First-principles data

Within PBEsol, the orthorhombic ordered Zr<sub>0.5</sub>Ti<sub>0.5</sub>Si<sub>2</sub> (110) surface (space group F222) (4.2 Å thick layer) is found to have a specific surface energy of 2.02 J m⁻².

Within r2SCAN+D3(BJ), a sheet of 2H-SnS2 (space group P-3m1) (1 layer) is found to have an ionization potential (IP) of 7.08 eV. Measurements on SnS2 (P-3m1) find an ionisation energy of 6.44 eV (single crystal, 300 K, slight surface contamination, possible band bending, XPS).

Within PET-OMat-S (machine-learned potential), geversite (platinum diantimonide) is found to have a V/N of 23.4 Å^3/atom. Experimentally, it has a volume of 22.28 Å³/atom (diffraction).

Within MACE-MPA-0 (machine-learned potential), monoclinic ordered Ga<sub>0.75</sub>Al<sub>0.25</sub>Sb (space group Cm) is found to have a V/N of 29.8 Å^3/atom.

Within r2SCAN+D3(BJ), an isolated sheet of monoclinic indium monoselenide (layer count 1) is found to have an energy of cleavage of 0.37 J m⁻².

A sheet of BiSbTe3 (space group P2/m) (2 layers) was studied in HSE06@PBE, where its calculated energy gap equals 0.69 eV.

Within SevenNet-l3i5+D3(BJ) (machine-learned potential), Mg5S4Te (space group I-4m2) is found to have an E<sub>form</sub> of -1.34 eV atom⁻¹.

Within r2SCAN+D3(BJ)-ATM, Ag substituting for Cd (site 2 of 4) in rhombohedral Cd<sub>6</sub>SSe<sub>5</sub> (space group R3) (doped with 4.17% silver) is found to have a calculated largest spacing between adjacent energy levels near the Fermi level of 1.064 eV and a calculated energy separation between the highest filled and lowest empty states of 0.000 eV.

The (001) surface of MnGe (space group P213) (9.5 Å film) was studied in PBEsol, where its average DOS within approximately ±0.2 eV of the Fermi level equals 0.686 states/eV per atom, its spin polarization ratio near the Fermi energy equals -19.06 % and its maximum local spin moment equals 3.122 μB.

Within PBE, neutral H in an interstitial position in trigonal Si<sub>2</sub>CGe (space group P3m1) (36-atom host supercell, chemical potentials taken from the elemental phases) is found to have an E<sub>f</sub> of 0.37 eV.

Within PBEsol+D3(BJ), the (100) surface of anhydrite (CaSO4) (space group Cmcm) (10.5 Å film) is found to have an EA of 1.72 eV.

Within MACE-MPA-0+D3(BJ) (machine-learned potential), Cu2InAlO4 (space group C2/m) is found to have a lowest optical phonon frequency at Γ (imaginary shown as negative) of 82.02 cm^-1.

Within PBE, Al (space group Fm-3m) is found to have an average DOS within approximately ±0.4 eV of the Fermi level of 0.423 states/eV per atom, an orientationally averaged unscreened plasma frequency of 12.47 eV and an orientationally averaged ρλ figure of merit of 5.026 10⁻¹⁶ Ω m². In the lab, it shows a plasma energy of 14.75 eV (fcc, optical) and a product of resistivity and mean free path of 7.6 10⁻¹⁶ Ω m² (single crystal, by Fuchs' model, residual resistivity against thickness).

Within PBEsol, trigonal ordered ZnSe<sub>0.5</sub>Te<sub>0.5</sub> (space group P3m1) is found to have a frequency of the highest optical mode at Γ in the computed cell of 214.7 cm^-1.

Within HSE06@PBE, a (10-10) surface slab of CdTe (cadmium telluride) (thickness ≈ 12 Å, Se substituted for the outermost Te) is found to have a calculated direct gap E<sub>g</sub>,dir of 1.865 eV.

Within PET-MAD-S 1.6 (machine-learned potential), the (11-20) surface of InAu2Bi (space group P-6m2) (4.4 Å film) is found to have a specific surface energy of 0.58 J m⁻².

Within PBEsol, an isolated sheet of 2H graphite (carbon) (N = 5 layers) (remark: doubtful) is found to have a WF of 4.39 eV. When C (bilayer graphene on H-terminated SiC, P63/mmc) is measured, the work function is 4.92 eV (few layers, 2 layers, frequency-modulated Kelvin probe force microscopy).

Within PBEsol+D3(BJ), monoclinic Mg<sub>3</sub>Zn<sub>3</sub>SSe<sub>5</sub> (space group Cm) (remark: doubtful: it includes the strain energy of another functional's geometry) is found to have an E<sub>form</sub> of -0.88 eV atom⁻¹.

Within PBEsol, 4H hexagonal silver (remark: doubtful) is found to have an average DOS within approximately ±0.4 eV of the Fermi level of 0.275 states/eV per atom.

Na3YIn2S6 (space group C2/m) was studied in PBE0@PBE, where its calculated energy gap equals 3.83 eV.

Within r2SCAN+rVV10, the tetragonal copper arsenide Cu<sub>2</sub>As (100) surface (space group P4/nmm) (5.6 Å thick layer) is found to have an average DOS within approximately ±0.2 eV of the Fermi level of 0.505 states/eV per atom.

Within r²SCAN, the anti-CdI2-type dititanium oxide (10-10) surface (space group P-3m1) (15.5 Å thick layer) is found to have a calculated energy gap of 0.00 eV.

Within PBEsol, the (001) surface of PtPdTe4 (space group P21/c) (6.6 Å film) is found to have an EA of 4.63 eV.

Within PBEsol, the (100) surface of orthorhombic SrCl<sub>2</sub> (strontium chloride) (space group Pnnm) (9.9 Å thick layer) is found to have an EA of 2.42 eV.